Simulation summary

compound	symmetry	system	method	result	lab value
CaZn2	Imma, orthorhombic	-	optB88-vdW	G_iso 23.0 GPa; isotropic Young's modulus 59.2 GPa; ν_iso 0.287; C11 102 GPa; C12 17.5 GPa; C13 37.1 GPa	-
CaTaO2N	Pmc21, orthorhombic	-	RPBE	V/N 12.9 A^3/atom	-
fluorite EuF2	-	-	r2SCANh	bulk modulus B0 77 GPa	bulk modulus 64.4 GPa (fluorite, 300 K, adiabatic, ultrasonic pulse)
tetragonal Mo2N	-	-	rev-vdW-DF2	G_iso 99.2 GPa; isotropic Young's modulus 269 GPa; ν_iso 0.355; C11 568 GPa; C12 150 GPa; C13 241 GPa	Mo2N (fcc, Fm-3m): Young's modulus 401 GPa (film, nanoindentation)
SrIn2As2	P63/mmc, hexagonal	-	rVV10	E_form -0.61 eV/atom	-
hP12-WB2	P63/mmc	-	BEEF-vdW	G_iso 224 GPa; isotropic Young's modulus 545 GPa; ν_iso 0.218; C11 596 GPa; C12 146 GPa; C13 188 GPa	-
paraelectric SbSI	Pnma, orthorhombic	geometry optimized at the r²SCAN+rVV10 level	PBEsol-1/2	calculated direct band gap 2.66 eV	smallest direct gap 1.88 eV (paraelectric, along c, 298 K, E parallel to c, absorption edge)
Ag2GeS3	Cmc21	-	r2SCAN+D3	calculated direct band gap 1.18 eV	smallest direct gap 2.13 eV (powder, UV-vis diffuse reflectance)
double perovskite Ba2CoWO6	-	-	DFT (PBE)	V/N 13.6 A^3/atom	volume 13.33 Å³/atom (diffraction)
V6O13	C2/m, monoclinic	-	r2SCAN0	bulk modulus B0 187 GPa	-
CaAlSiN3	Cc, monoclinic	at the r²SCAN equilibrium geometry	r2SCAN0	calculated direct band gap 5.80 eV	CaAlSiN3 (Cmc21): optical gap 5.3 eV (powder, absorption edge, approximate, diffuse reflection)
α-Sr3(PO4)2	R-3m	-	DFT (PBE)	bulk modulus B0 81 GPa	bulk modulus 89.5 GPa (powder, room-temperature synchrotron XRD in multianvil press to 20 GPa)
B19 TiPd	-	-	rev-vdW-DF2	lattice parameter a 4.561 Å; lattice parameter b 2.776 Å; cell length c 4.865 Å	a = 4.55 Å (powder, X-ray diffraction, on the paper's own axes)
Zn2MoO4(SeO3)	P21, monoclinic	at the r²SCAN equilibrium geometry	HISS	calculated direct band gap 5.97 eV	-
antifluorite Mg2Pb	-	-	RPBE	bulk modulus B0 32 GPa	bulk modulus 38.6 GPa (Voigt average from measured stiffnesses)
GaF3	R-3c, rhombohedral	-	RPBE	lattice parameter a 5.247 Å; cell length c 13.390 Å	a = 5, c = 12.97 Å (VF3 type)